DFT results

Sr4PbSe5 (I4/m, tetragonal), using the Sr4PbS5 cell parameters by PBEsol => static dielectric constant κ 14.9
BaZrN2 (I-42d) by M05-2X => calculated direct band gap 5.665 eV; vs experimental value: BaZrN2 (P4/nmm): smallest direct gap = 1.99 eV (298 K, diffuse reflectance)
V2Ru3Zn (P4/mmm, tetragonal), under uniaxial strain of -1.6% in the [001] direction by BEEF-vdW => calculated VBM–CBM gap 0.00 eV
Mg2ZnCd3O6 (P1, triclinic) by WC => enthalpy of formation -1.68 eV/atom
Ca3Cd2P4 (C2/m) by PBEsol (remark: without LO-TO splitting) => highest optical phonon frequency at Γ 394 cm-1
InAl3N3P (Pm) by HSE06 (remark: without LO-TO splitting) => highest optical phonon frequency at Γ 733 cm-1
Al4AsS3 (I4/mmm, tetragonal), under uniaxial strain of +3.6% in the [001] direction by HSE06 => atomic volume 17.5 Å³ per atom
GaAlAsSb (P3m1, trigonal) by PBEsol => polycrystalline shear modulus in the Voigt-Reuss-Hill approximation 33.73 GPa, Young's modulus (Voigt–Reuss–Hill average) 85.23 GPa, elastic stiffness constant C11 109.6 GPa, elastic stiffness constant C12 38.39 GPa, elastic stiffness constant C13 30.94 GPa, elastic stiffness constant C33 120.9 GPa
Sc3CoAl3Ge2 (P-62m, hexagonal) by WC => atomic volume 16.5 Å³ per atom
Na2AuCuSe2 (C2/m, monoclinic) by PBEsol (remark: without LO-TO splitting) => highest optical phonon frequency at Γ 327 cm-1
BaRaCaSO6 (F-43m, cubic) by PBEsol+D3(BJ) => lowest zone-centre optic mode frequency (negative when imaginary) 120.4 cm-1, ε∞ (isotropic average) 4.268, orientationally averaged refractive index in the long-wavelength limit 2.066, extraordinary minus ordinary refractive index 0.000
Mg2SeTe (P4/mmm, tetragonal) by DD-PBE0 => calculated direct band gap 1.644 eV
La3Y3Li3Mg2Al (Imm2, orthorhombic) by MACE-MPA-0 (machine-learned potential) => atomic volume 27.8 Å³ per atom
Sn4SSe3 (Pmmm, orthorhombic) by r2SCAN => lowest zone-centre optic mode frequency (negative when imaginary) -102.3 cm-1
Na2LiZr3Rh3Sn3 (Imm2, orthorhombic) by r2SCAN => enthalpy of formation -0.61 eV/atom
Ra2ZnF6 (P-3m1, trigonal) by PBEsol => polycrystalline shear modulus in the Voigt-Reuss-Hill approximation 31.82 GPa, Young's modulus (Voigt–Reuss–Hill average) 83.44 GPa, elastic stiffness constant C11 116.0 GPa, elastic stiffness constant C12 51.90 GPa, elastic stiffness constant C13 54.21 GPa